DFT results

Calculations on Li2GeO3 (Cmc21) with HSE06@PBE yield a computed minimum direct band gap of 5.593 eV. Measurements on it find an optical gap of 6.0 eV.

Calculations on GaTaO4 (I41/amd) with HSE06@PBE yield a computed minimum direct band gap of 5.737 eV.

With HSE06@PBE, we obtain for a (100)-oriented GeSe2 surface (Fdd2, no. 43) (12.7 Å thin film) a computed minimum direct band gap of 1.837 eV. In the lab, bulk GeSe2 (P21/c) shows a band gap of 2.5 eV (crystalline).

Calculations on a (010)-oriented SiO2 surface (Cc, no. 9) (13.1 Å thin film) with LDA yield a computed minimum direct band gap of 1.463 eV. Experimentally, bulk SiO2 (P42/mnm) has an optical gap of 8.75 eV (single crystal, 290 K, optical absorption threshold).